First-principles data

## LaScHfO5 in C2/c, monoclinic
PBE results
volume: 15.4 Å^3/atom

## Lu3O4Cl in R-3m
HSE06 results
volume: 15.2 Å^3/atom

## CsMo3O8 in P-3m1
r2SCAN results
volume: 19.6 Å^3/atom

## germanium in P-3m1, trigonal
r2SCAN results
volume: 22.7 Å^3/atom
experimental value: Ge (Fd-3m): volume = 22.64 Å³/atom (298 K, diffraction)

## Sr2YSbO6 in P2_1/c, monoclinic
PBE results
volume: 14.4 Å^3/atom

## LaLu2O3F3 in Cm, monoclinic
HSE06 results
volume: 13.7 Å^3/atom

## ScPtSi2 in Pnma, orthorhombic
r2SCAN results
volume: 17.0 Å^3/atom

## La2Cu2I in P6_3/mmc, hexagonal
PBE results
volume: 27.9 Å^3/atom

## Na3W2Mo2O13 in I4/mmm, tetragonal
r2SCAN results
volume: 12.3 Å^3/atom

## RuOCl2F in P42/mnm
r2SCAN+rVV10 results
volume: 19.0 Å^3/atom

## LaAuSb in P6_3/mmc, hexagonal
r2SCAN results
volume: 27.1 Å^3/atom
experimental value: volume = 26.13 Å³/atom (295 K, diffraction)

## Sr2MnFeSn2 in P4/nmm
r2SCAN results
volume: 27.4 Å^3/atom

## ScHfBr4F2 in P-1
r2SCAN+rVV10 results
volume: 24.5 Å^3/atom

## Li3Sn in R-3m, rhombohedral
r2SCAN results
volume: 17.9 Å^3/atom

## Cs7Cu2Cl11 in Pmm2, orthorhombic
r2SCAN+rVV10 results
volume: 30.7 Å^3/atom

## elpasolite-type K2NaGaF6 in Fm-3m, cubic
r2SCAN+rVV10 results
volume: 13.6 Å^3/atom

## Tl2RaTe4 in P4/nbm
r2SCAN results
volume: 40.9 Å^3/atom

## Rb2LiTaO4 in I-4, tetragonal
r2SCAN+rVV10 results
volume: 17.3 Å^3/atom

## KAlP2S6 in P312, trigonal
r2SCAN results
volume: 24.8 Å^3/atom

## Cu2CdSiS4 in Pmn21
PBE results
volume: 19.6 Å^3/atom
experimental value: volume = 19.24 Å³/atom (diffraction)

## GdMgPd2 in Fm-3m, cubic
r2SCAN results
volume: 19.3 Å^3/atom

## CeIrGe in I4_1md, tetragonal
r2SCAN results
volume: 21.7 Å^3/atom
experimental value: CeIrGe (Pnma): volume = 19.52 Å³/atom (diffraction)

## K8Ni2Mo3O16 in P1, triclinic
r2SCAN+U results
volume: 19.1 Å^3/atom

## Y5Sn3 in P63/mcm
PBE results
volume: 28.7 Å^3/atom
experimental value: volume = 28.03 Å³/atom (diffraction)

## YCdPb in P6_3mc, hexagonal
r2SCAN results
volume: 26.1 Å^3/atom

## CsNaS in P4/nmm, tetragonal
r2SCAN results
volume: 30.5 Å^3/atom
experimental value: volume = 30.43 Å³/atom (diffraction)

## Pr2OSe2 in P2_1/c, monoclinic
r2SCAN results
volume: 24.1 Å^3/atom
experimental value: volume = 23.31 Å³/atom (diffraction)

## Ba2OIBr in Ima2, orthorhombic
r2SCAN+rVV10 results
volume: 33.3 Å^3/atom

## K2Na2Gd4Nb2O13 in C2/c, monoclinic
r2SCAN results
volume: 14.7 Å^3/atom
experimental value: volume = 14.74 Å³/atom (294 K, diffraction)

## NaNiCl4 in Fdd2, orthorhombic
r2SCAN results
volume: 22.5 Å^3/atom

## Al2CrS4 in I222, orthorhombic
r2SCAN results
volume: 21.5 Å^3/atom

## MgMoO3(SeO3) in P213
r2SCAN+U results
volume: 15.5 Å^3/atom